Calculated properties

| formula | symmetry | system | theory | remark | result | lab value |
|---|---|---|---|---|---|---|
| WRe2SnTe8 | Pm | at 8 GPa | DFT (LDA) | - | density of states within about 0.4 eV of the Fermi level 0.531 states/eV per atom | - |
| LiBeAs | P4/nmm | -1% uniaxial strain along [100] | WC | - | electron effective mass 0.29 electron masses | - |
| Na₂ScBiSb | P4/nmm | +0.8% biaxial strain in the (001) plane | DFT-PBEsol | - | density of states within about 0.2 eV of the Fermi level 0.845 states/eV per atom; mean in-plane stress, positive in tension 0.736 GPa | - |
| Ag₃CuSn₄ | P3̄m1 | - | DFT-r2SCAN | - | volume 22.0 Å³ per atom | - |
| CoAs2 | Pnnm | - | PET-OMat-S (machine-learned potential) | - | energy relative to the P21/c structure 22.12 meV/atom | - |
| Sr3Ni2O5 | Immm | - | PET-OMat-S (machine-learned potential) | - | lowest optical phonon at the zone centre (negative if imaginary) -75.68 cm⁻¹ | - |
| CaSrZr₂O₆ | Pmm2 | - | MACE-MPA-0 (machine-learned potential) | - | lowest optical phonon at the zone centre (negative if imaginary) 80.92 cm⁻¹ | - |
| rhombohedral CsGeCl3 | R3m | -0.75% uniaxial strain along [1-100] | DFT-PBE | - | volume 33.5 Å³ per atom | - |
| Cu₂O | Pn3̄m | +1.2% biaxial strain in the (111) plane | DFT-r2SCAN | - | theoretical smallest direct gap 0.760 eV | unstrained Cu2O (cuprite, Pn-3m): band gap = 2.17 eV |
| PtPd₃ | R3̄m | - | DFT-PBEsol | - | density 14.59 g/cm³; mean distance to the nearest neighbour 2.738 Å; lattice constant a 2.743 Å; lattice constant c 26.95 Å; mean distance from the Pd site to its 12 nearest neighbours 2.743 Å | - |
| ZnCdSeTe | Pmm2 | +2% uniaxial strain along [010] | GLLB-SC | - | electron effective mass 0.10 electron masses | - |
| Zn₂GaAl₃O₈ | Cm | -3% biaxial strain in the (010) plane | MACE-MPA-0 (machine-learned potential) | - | volume 10.1 Å³ per atom | - |
| Fe3Sn | Pm-3m | on the lattice of Fe3Ga | DFT-PBEsol | - | mean distance to the nearest neighbour 2.558 Å; mean distance from the Sn site to its 12 nearest neighbours 2.558 Å | - |
| LiAg₂ | P6/mmm | - | DFT-r2SCAN | - | volume 17.6 Å³ per atom | - |
| naquite (FeSi) | - | -0.8% uniaxial strain along [111] | DFT-PBEsol | - | volume 10.6 Å³ per atom | - |
| Na₂Co₃P₂Cl₂ | C2/c | - | PET-OMat-S (machine-learned potential) | without LO-TO splitting | highest zone-center phonon 439 cm⁻¹ | - |
| FeCo₂NiB₂ | Fmm2 | -3% biaxial strain in the (100) plane | DFT-PBE | - | magnetic moment 0.65 μB per atom | - |
| Sb4TeSe | P-3m1 | +2.25% uniaxial strain along [0001], other dimensions held | DFT-PBEsol | - | uniaxial stress, positive in tension 1.267 GPa | - |
| In5As3Sb2 | I-4m2 | -2.4% biaxial strain in the (001) plane, other dimensions held | MACE-MPA-0 (machine-learned potential) | - | energy relative to the unstrained cell 12.29 meV/atom; mean in-plane stress, positive in tension -2.678 GPa | - |
| Ca₂AsH | P4/mmm | - | HSE06+SOC | doubtful: the step to a band edge, which was taken from another method's bands, may not hold here | theoretical band gap 0.17 eV | - |
| BaCaCu₄O₄ | I4̄m2 | - | MACE-MPA-0+D3(BJ) (machine-learned potential) | without LO-TO splitting | highest zone-center phonon 596 cm⁻¹ | - |
| tetragonal WSi₂ | - | -2.4% biaxial strain in the (001) plane, other dimensions held | DFT-PBE | without LO-TO splitting | highest zone-center phonon 444 cm⁻¹ | WSi2 (I4/mmm): highest zone-centre phonon = 450 cm⁻¹ (film, Raman scattering) |
| alpha-NiS | P63/mmc | +2.4% biaxial strain in the (0001) plane | DFT-PBE | - | volume 13.8 Å³ per atom | unstrained NiS (P63/mmc): volume = 13.71 Å³/atom (300 K, diffraction) |
| W2IrPt | Pmm2 | -1.5% biaxial strain in the (100) plane | DFT-r2SCAN | - | density of states within about 0.2 eV of the Fermi level 0.461 states/eV per atom; mean Fermi velocity 5.422 10⁵ m/s; energy relative to the unstrained cell 15.15 meV/atom; mean in-plane stress, positive in tension -10.95 GPa | - |
| WO₂ | - | two-dimensional crystal | HSE03 | - | theoretical band gap 1.89 eV | - |
| Ge3Si3N8 | P31c | - | DFT-PBE | doubtful: it includes the strain energy of another functional's geometry | formation energy -0.54 eV per atom | - |
| MnSbO₃ | R3m | -3% biaxial strain in the (0001) plane | MACE-MPA-0 (machine-learned potential) | - | energy relative to the unstrained cell 16.46 meV/atom; mean in-plane stress, positive in tension -7.090 GPa | - |
| Hf₂ZrNbO₈ | Pmm2 | +1.5% uniaxial strain along [100] | DFT-PBE | doubtful | density of states within about 0.4 eV of the Fermi level 0.259 states/eV per atom | - |
| NaSeH | Pbcm | - | DFT-PBEsol | doubtful | hole mass (harmonic mean over directions) 0.598 m_e | - |
| InF₃ | Pm3̄m | - | DFT-PBEsol | - | bulk modulus 91 GPa | - |
| PtNiSi | F4̄3m | - | DFT-PBEsol | - | lattice constant a 5.554 Å; density 10.93 g/cm³; mean distance to the nearest neighbour 2.405 Å | - |
| ordered CdS₀.₅Se₀.₅ | P6₃mc | on the lattice of Hg2SSe | DFT-HSE06 | - | theoretical band gap 1.66 eV | - |